Calculated properties

Task: estimate the PET-OMat-S (machine-learned potential) result for C5 Hf6 (space group C2/m) (remark: without LO-TO splitting).
Answer: highest-frequency Γ mode without LO–TO splitting 672 1/cm

Q: What does PBE+D3(BJ) give for Mg2ZnCl6 (space group C2/m) (+1% biaxial strain in the (100) plane) (remark: without LO-TO splitting)?
A: The highest-frequency Γ mode without LO–TO splitting is 325 1/cm.

Q: What does DFT-LDA give for Mo1 Se1 Te1 (space group P-6m2) (remark: without LO-TO splitting)?
A: The highest-frequency Γ mode without LO–TO splitting is 342 1/cm.

Q: What does GGA-PBEsol give for Hf2 O7 Sb2 (space group Fd-3m) (remark: without LO-TO splitting)?
A: The highest-frequency Γ mode without LO–TO splitting is 765 1/cm.

Q: What does GGA-PBE give for Fe1 Se1 Te1 (space group Pmn2_1) (uniaxial [010] strain of +1.5%, laterally clamped) (remark: without LO-TO splitting)?
A: The highest-frequency Γ mode without LO–TO splitting is 270 1/cm.

Q: What does PET-OMat-S+D3(BJ) (machine-learned potential) give for lithium metagermanate (Li2GeO3) (space group Cmc2_1) (remark: without LO-TO splitting)?
A: The highest-frequency Γ mode without LO–TO splitting is 775 1/cm.

Task: estimate the PET-OMat-S (machine-learned potential) result for B1 C1 Pd4 (space group I422) (remark: without LO-TO splitting).
Answer: highest-frequency Γ mode without LO–TO splitting 225 1/cm

Task: estimate the GGA-PBE result for wurtzite gallium arsenide (space group P6_3mc) (under 1 GPa) (remark: without LO-TO splitting).
Answer: highest-frequency Γ mode without LO–TO splitting 263 1/cm
Measurements on GaAs (P63mc) find a highest zone-centre phonon of 267 cm⁻¹ (nanostructure, Raman scattering at room temperature).

Task: estimate the PET-OMat-S (machine-learned potential) result for C1 Ge3 Si3 Sn1 (space group Amm2) (remark: without LO-TO splitting).
Answer: highest-frequency Γ mode without LO–TO splitting 603 1/cm

Q: What does GGA-PBEsol give for B1 yttrium nitride (remark: without LO-TO splitting)?
A: The highest-frequency Γ mode without LO–TO splitting is 185 1/cm.

Q: What does PET-OMat-S (machine-learned potential) give for Fe4 Nb1 Sc1 (space group P-6m2) (remark: without LO-TO splitting)?
A: The highest-frequency Γ mode without LO–TO splitting is 334 1/cm.

Task: estimate the GGA-PBE result for zirconium nitride (ZrN) (space group P6_3/mmc) (remark: without LO-TO splitting).
Answer: highest-frequency Γ mode without LO–TO splitting 617 1/cm